DFT results

RbYIn₂Br₆ (space group R3), -1.6% (10-10) biaxial strain
functional: DFT-PBEsol
mean atomic volume: 37.7 Å³ per atom

TaCo₂ (space group Fd-3m), biaxially strained by +1.5% in the (001) plane, cell otherwise fixed
functional: HISS
theoretical VBM–CBM gap: 0.00 eV

Mo5W4Al (space group P4/mmm)
functional: hybrid DFT (HSE06)
lowest optical phonon frequency at Γ (imaginary shown as negative): 47.10 1/cm

Cu₃IrIn₈ (space group Pm-3m)
functional: DFT (r2SCAN)
remark: doubtful
N(E) within ~0.4 eV of EF: 0.398 states/eV per atom

Sc₄Ni₃In (space group R-3m)
functional: AM05
N(E) within ~0.2 eV of EF: 0.658 states/eV per atom

Pb₄H₈N₂S₂ (space group C2/c)
functional: r²SCAN+rVV10
mean atomic volume: 16.1 Å³ per atom

Ti4Mn2Rh4Au2Al3Ga (space group Fmm2), +3% uniaxial strain along [010], other dimensions held
functional: HSEsol
theoretical VBM–CBM gap: 0.00 eV

Mn₃B (space group Pnma), in the unit cell of Mn₃C
functional: DFT-PBEsol
N(E) within ~0.4 eV of EF: 1.089 states/eV per atom

fergusonite LuTaO₄ (space group C2/c), +2% (100) biaxial strain
functional: TASK
theoretical smallest valence-to-conduction band gap at the same k-point: 5.486 eV

WOBr₄ (space group I4), -1.5% (001) biaxial strain
functional: r²SCAN+rVV10
perpendicular strain ε⊥ along the (001) normal: 0.397 %

ZnAl2O4 spinel (space group Fd-3m), -1% uniaxial strain along [110]
functional: LAK
remark: doubtful
hole conductivity effective mass (directional harmonic mean): 1.038 mₑ

Ba₂LaRuO₆ (space group R-3), uniaxial strain ε = -1.6% along [1-100]
functional: DFT-PBEsol
highest spin magnetic moment among all atomic sites: 1.498 μB
total energy per atom referenced to zero strain: 0.043 meV/atom
axial stress under uniaxial loading (tensile positive): 0.035 GPa
experimental value: unstrained Ba2LaRuO6 (P-1): ordered moment = 1.96 μB (powder, for Ru, neutron diffraction)

ZnPo (space group P63mc)
functional: B3PW91
theoretical smallest valence-to-conduction band gap at the same k-point: 0.720 eV
relative energy vs. the sphalerite-type polymorph: 6.38 meV/atom

CoPtNi6Si8 (space group Pm), -3% biaxial strain in the (001) plane
functional: DFT (r2SCAN)
N(E) within ~0.4 eV of EF: 0.256 states/eV per atom
average in-plane stress (tensile positive): -7.942 GPa

Sc₂TiCu (space group P4/mmm), uniaxial strain ε = -1% along [001]
functional: DFT (r2SCAN)
mean atomic volume: 18.9 Å³ per atom

CuGaTe₂ (space group P-4m2)
functional: MACE-MPA-0 (machine-learned potential)
mean atomic volume: 28.4 Å³ per atom

Mn4Ru8SbAs3 (space group Pm-3m)
functional: DFT-PBEsol
N(E) within ~0.4 eV of EF: 0.608 states/eV per atom
degree of spin polarisation around EF: 75.61 %
highest spin magnetic moment among all atomic sites: 3.393 μB

MgCd2Zn2O5 (space group I-4m2), +1.6% biaxial strain in the (001) plane
functional: SCAN+rVV10
mean atomic volume: 13.4 Å³ per atom

ZnN6 (space group C2), -3% biaxial strain in the (001) plane, other dimensions held
functional: DFT (r2SCAN)
theoretical smallest valence-to-conduction band gap at the same k-point: 3.619 eV

Y2Cu2Ge (space group Cmmm)
functional: AM05
remark: doubtful: it includes the strain energy of another functional's geometry
formation energy from the elements: -0.45 eV per atom

TlSe-type InTe, uniaxial strain ε = +1.6% along [001]
functional: BEEF-vdW
remark: doubtful: the gap is so narrow that the bands may be crossed or inverted
theoretical smallest valence-to-conduction band gap at the same k-point: 0.329 eV
experimental value: unstrained InTe (tetragonal TlSe-type, I4/mcm): band gap = 0.4 eV (77 K, scanning tunnelling spectroscopy)

InGa₃N₃Sb (space group P3m1)
functional: DFT (LDA)
remark: doubtful: it includes the strain energy of another functional's geometry
formation energy from the elements: -0.21 eV per atom

ordered Ga₀.₈Al₀.₂P (space group R3m), +1.6% (0001) biaxial strain
functional: DFT-PBEsol
remark: doubtful
conduction-band effective mass: 0.19 mₑ

RhCu (space group I4₁/amd)
functional: optPBE-vdW
formation energy from the elements: 0.07 eV per atom